r²SCAN predicts that TaZrCN [No. 129] has a volume of 11.6 Å³ per atom.
HSE gives ilmenite-type MgSiO$_{3}$ a volume of 8.7 Å³ per atom. Measurements on it find a volume of 8.75 Å³/atom (diffraction).
r²SCAN gives Sn$_{2}$ZnCl$_{6}$ [No. 1] a volume of 30.3 Å³ per atom.
r²SCAN predicts that MoO$_{2}$Cl$_{2}$ [No. 12] has a volume of 22.1 Å³ per atom.